Simulation summary

1. Be2Th2C (space group R-3m): r2SCAN compression modulus 96 GPa
2. Zr2BS MAX phase: PBE compression modulus 143 GPa
3. GaMg2Li (space group Fm-3m): PBE compression modulus 40 GPa
4. Y2CBr (space group I41/amd): r2SCAN compression modulus 83 GPa
5. InPt4Sc2Lu (space group P4/mmm): r2SCAN compression modulus 145 GPa
6. Ru2Re2CaB4 (space group P-4): PBE compression modulus 228 GPa
7. Ca2Be(BO3)2 (space group C2): r²SCAN+rVV10 compression modulus 84 GPa
8. PdAuSb4 (space group P21/c): r2SCAN compression modulus 87 GPa
9. Gd2NiPt (space group Amm2): r2SCAN compression modulus 92 GPa
10. PtCa (space group Pm-3m): r2SCAN compression modulus 80 GPa
11. RbNa2AuO2 (space group Pnnm): PBE compression modulus 31 GPa
12. Ga2Pt4GdCs (space group P-6m2): r2SCAN compression modulus 65 GPa
13. Ti4LiO5 (space group I4/m): r2SCAN compression modulus 217 GPa
14. Ta4Pb3O13 (space group R3m): r2SCAN compression modulus 125 GPa
15. Tl2RhNa (space group Cmcm): r2SCAN compression modulus 47 GPa
16. sodium hexafluorotantalate (space group R-3): r2SCAN compression modulus 4 GPa [expt.: NaTaF6 (Fm-3m): bulk modulus 14.47 GPa (high-pressure powder diffraction)]
17. GaNi2Sc2 (space group Immm): r2SCAN compression modulus 120 GPa
18. bismuth oxytelluride (space group I4/mmm): r2SCAN compression modulus 80 GPa
19. sodium cuprate(III) (space group Cmcm): r²SCAN+rVV10 compression modulus 60 GPa
20. PdNbP8 (space group P-31c): r2SCAN compression modulus 124 GPa
21. GdSeF (space group P4/nmm): r2SCAN compression modulus 98 GPa
22. EuMg (space group Cmcm): PBE compression modulus 21 GPa
23. Fe4HfSi2 (space group P42/mnm): PBE compression modulus 179 GPa
24. calcium molybdate (space group P4/nbm): r2SCAN compression modulus 84 GPa [expt.: CaMoO4 (I41/a): bulk modulus 81.5 GPa (single crystal, 298 K, Reuss value from single-crystal elastic constants)]